Calculated properties

Ga₃PAsSb (Imm2, No. 44), -0.5% (001) biaxial strain
functional: HSE06@PBE
calculated smallest direct gap: 1.018 eV

LuScAl2O6 (P21/c)
functional: PBE0+D3(BJ)
calculated energy gap: 5.6 eV

Fe₅Mn₅B₄Si₂ (Cm, No. 8)
functional: PBEsol
unit cell dimension a: 7.762 Å
lattice constant b: 10.12 Å
lattice parameter c: 5.488 Å
calculated density: 7.114 g cm⁻³
average nearest-neighbor distance ⟨dNN⟩: 2.090 Å
lattice parameter β (conventional cell): 135.0 deg

Ga₂InN₃ (I4̄m2, No. 119), uniaxial [001] strain of -1%
functional: PET-OMat-S (machine-learned potential)
remark: without LO-TO splitting
highest-frequency Γ mode without LO–TO splitting: 617 cm-1

PbRu₄Si₃ (R3, No. 146)
functional: WC
calculated energy gap: 0.0 eV

Pb₃TeO₆ (P2₁/m, No. 11)
functional: PBE0@PBE
calculated energy gap: 2.9 eV

Ge₅Sn₃ (P3m1, No. 156), uniaxial [0001] strain of -1.2%
functional: PET-OMat-S (machine-learned potential)
volume: 28 Å³ per atom

Cd4ZnS5 (Imm2)
functional: Stillinger-Weber (force field)
volume: 24 Å³ per atom

Zr4Hf3N7 (C2/m)
functional: PBEsol
formation enthalpy: -2.0 eV per atom

Mn₂GeMoO₇ (Cm, No. 8)
functional: PBEsol
volume: 13 Å³ per atom

In₄CuAg (I422, No. 97)
functional: PBEsol
formation enthalpy: 0.0 eV per atom

HfWO5 (I4mm), at 1.5 GPa
functional: PBE
relative change in volume ΔV/V0: -1.197 %

η-Sn₄Au (Ccce, No. 68), -2.25% (001) biaxial strain
functional: PBEsol
volume: 24 Å³ per atom
observed: unstrained Sn4Au (Aea2): volume 24.84 Å³/atom (diffraction)

Ni₂BaAs₂ (C2/m, No. 12), -0.8% (001) biaxial strain
functional: PBEsol
volume: 19 Å³ per atom

Sb₇Br₃ (C2/m, No. 12), at 3 GPa
functional: PBEsol
density of states at the Fermi level: 0.517 states/eV per atom

VTiCN (P4/mmm)
functional: SevenNet-0 (machine-learned potential)
formation enthalpy: -1.0 eV per atom